According to PBEsol, HfZr3C4 in Pm-3m (-1.2% biaxial strain in the (110) plane) has a density of states within about 0.2 eV of the Fermi level of 0.145 states/eV per atom, an energy relative to the unstrained cell of 6.100 meV/atom and a mean in-plane stress, positive in tension of -6.597 GPa.
According to PBEsol, NaKGeF6 in F-43m ((001) in-plane biaxial strain of -1.5%) has an energy relative to the unstrained cell of 2.467 meV/atom and a mean in-plane stress, positive in tension of -1.396 GPa.
At the SevenNet-l3i5 (machine-learned potential) level, InAgAsI in R3m (remark: without LO-TO splitting) shows a highest zone-center phonon frequency of 205 cm-1.
According to PET-MAD-S 1.6 (machine-learned potential), VZrSi2 in Pmc21 has a shear modulus (Hill average) of 93.53 GPa and a Young's modulus (Hill average) of 232.6 GPa.
According to PBEsol, LiCu2 in P-3m1 has a volume of 12 Å³/atom.
According to WC, GaAgY2 in P4/mmm (under 6 GPa pressure) has a density of states within about 0.2 eV of the Fermi level of 0.640 states/eV per atom and a mean Fermi velocity of 3.471 10⁵ m/s.
According to PBEsol+D3(BJ)-ATM, ZnSe in P4/nmm (+1.5% biaxial strain in the (001) plane) has a volume of 20 Å³/atom. Experimentally, unstrained ZnSe (F-43m) has a volume of 22.55 Å³/atom (diffraction).
According to PET-OMAD-S (machine-learned potential), Al2GaAs3 in I-4m2 has a bulk modulus of 66 GPa.
At the AM05 level, Zr4C3N in R-3m (-0.8% biaxial strain in the (10-10) plane) shows a density of states within about 0.2 eV of the Fermi level of 0.162 states/eV per atom.
According to WC, AlSc3B in Pm-3m (under 6 GPa pressure) has a density of states within about 0.2 eV of the Fermi level of 1.230 states/eV per atom.
According to PBEsol, Ir2PtCuAl8 in C222 (+1.2% uniaxial strain along [001]) has a volume of 16 Å³/atom.
According to LDA, Ta2WTiSi4 in Pmm2 has a density of states within about 0.2 eV of the Fermi level of 0.446 states/eV per atom.